1. hcp Sr (space group P6_3/mmc, #194), (10-10) surface plane, thickness t = 3.6 Å: r2SCAN mean nearest-neighbour (NN) spacing 4.236 Å, z_max − z_min of the slab's atomic positions 0.711 Å, closest atom–atom distance 4.236 Å
2. Sn1 Te4 Zr1 (space group P2/m, #10), two-dimensional crystal, 2 monolayers: PBE+D3(BJ) (remark: doubtful: the k-mesh, or the interpolation on it, may be too coarse) density of electronic states g(E) within roughly 0.2 eV on either side of the Fermi level 0.341 states/eV per atom
3. Cs (space group Im-3m): PET-OMat-S (machine-learned potential) atomic volume 107.9 Å3/atom; vs observed: volume = 111.66 Å³/atom (78 K, diffraction)
4. alpha-PbO2-type GeO2, silver dopant on a germanium site, on 1 of 8 sublattice sites: PBEsol total magnetic moment per cell 1 μB, largest local magnetic moment (spin contribution) 0.343 μB
5. Ge2 N4 Si1 (space group P2_1/m, #11): PBEsol a-axis length 7.879 Å, unit-cell parameter b 3.022 Å, c lattice constant 7.911 Å
6. O7 P2 Sn1 (space group P-1, #2), arsenic dopant on an oxygen site (site 5 of 7), on 1 of 28 sublattice sites: HSE03 computed width of the largest electronic gap close to EF 2.339 eV, computed occupied-unoccupied gap 2.339 eV, total magnetic moment per cell 1 μB, largest local magnetic moment (spin contribution) 0.331 μB
7. Pb1 S1 Sn1 Te1 (space group Cm, #8), (010) surface plane, thickness t = 6.6 Å: PBE computed minimum direct band gap 0.716 eV
8. Al1 As1 Ca1 (space group P3m1, #156), (11-20) surface plane, thickness t = 5.9 Å: PBEsol surface energy σ 0.75 J m-2
9. Co2 Mn1 Si1, (110)-oriented slab, ≈8 Å thick, Co → Ni substitution at the outermost Co sites: PBEsol electron work function 4.84 eV
10. ordered AlP0.5Sb0.5 (space group R3m, #160): r2SCAN+rVV10 (remark: doubtful: it includes the strain energy of another functional's geometry) heat of formation -0.38 eV atom⁻¹
11. Sc2AlIn3N6 (space group C2/m), (010) surface, 4.8 Å film: r2SCAN electron work function 3.61 eV
12. Ruddlesden-Popper Sr2TiO4 (space group I4/mmm), Bi substituting for Ti, 1 in 5: PBEsol a-axis length 3.965 Å, c lattice constant 12.56 Å, average distance from the impurity site to the 6 nearest atoms 2.154 Å, relative change in volume per atom 4.934 %
13. Ge1 Si2 (space group P3m1, #156), (11-20) surface plane, hydrogen-terminated film, 3.9 Å thick: PBE ionization energy 5.03 eV
14. bcc W, (111) surface plane, thickness t = 4.6 Å: RPBE (remark: doubtful) electron work function 3.76 eV; vs observed: work function = 4.46 eV (single crystal, (111) face, field emission)
15. Ta2Sn2Se5S3, sheet: PET-MAD-S 1.6 (machine-learned potential) ΔE_mix vs. isostructural 2D TaSnS4 and 2D TaSnSe4 -6.093 meV atom⁻¹
16. chalcopyrite GaP0.5As0.5 (space group I-42d, #122): GFN1-xTB (tight binding) atomic volume 23.2 Å3/atom